{"formula": "1T-PtS2", "sg": "P-3m1, trigonal", "case": "substitutional Co on the Pt site (CoPt), 16.7% Co", "xc": "r²SCAN+rVV10", "calculated largest energy gap near the Fermi level [eV]": 0.361, "calculated HOMO-LUMO gap [eV]": 0.000, "measured": "undoped PtS2 (P-3m1): band gap 0.95 eV (layer-type structure)"}
{"formula": "TiLi2Cs2O4", "sg": "P-1, triclinic", "case": "neutral O vacancy (VO) (site 2 of 4), 36-atom cell", "xc": "PBEsol+U", "calculated largest energy gap near the Fermi level [eV]": 2.785, "calculated HOMO-LUMO gap [eV]": 1.248}
{"formula": "Li2CsH3O3", "sg": "P2_1/m, monoclinic", "xc": "hybrid DFT (HSE06)", "calculated largest energy gap near the Fermi level [eV]": 5.915, "calculated HOMO-LUMO gap [eV]": 5.915}
{"formula": "Ge2Bi2S2Te3", "sg": "R3m, rhombohedral", "case": "neutral Te vacancy (VTe) (next to 3 Ge), 36-atom cell", "xc": "DD-PBE0", "calculated largest energy gap near the Fermi level [eV]": 0.309, "calculated HOMO-LUMO gap [eV]": 0.047}
{"formula": "orthorhombic MgSiN2", "case": "substitutional Mn on the Si site (MnSi), 1 in 8", "xc": "r²SCAN+rVV10", "remark": "doubtful", "calculated largest energy gap near the Fermi level [eV]": 0.899, "measured": "undoped MgSiN2 (Pna21): band gap 5.6 eV (X-ray emission and absorption)"}
{"formula": "NiV2O6", "sg": "Amm2", "case": "Sn substituting for V (7-fold site), 1 in 8", "xc": "DFT (r2SCAN)", "remark": "doubtful: the moment doesn't fit the electron count, so bands are partly filled on this k-mesh", "calculated largest energy gap near the Fermi level [eV]": 0.439, "calculated HOMO-LUMO gap [eV]": 0.000}
{"formula": "chalcopyrite ZnSiAs2", "case": "substitutional Ti on the Si site (TiSi), 12.5% Ti", "xc": "DD-r²SCANH", "calculated largest energy gap near the Fermi level [eV]": 1.482, "calculated HOMO-LUMO gap [eV]": 1.482, "measured": "undoped ZnSiAs2 (I-42d): band gap 1.74 eV (experimental pseudodirect gap quoted from Landolt-Börnstein)"}
{"formula": "InScRb2Cl6", "sg": "R-3, rhombohedral", "case": "neutral Cl vacancy (VCl), 30-atom cell", "xc": "r²SCAN0", "calculated largest energy gap near the Fermi level [eV]": 2.486, "calculated HOMO-LUMO gap [eV]": 2.467, "total magnetic moment per cell [μB]": 1, "maximum local spin moment [μB]": 0.233}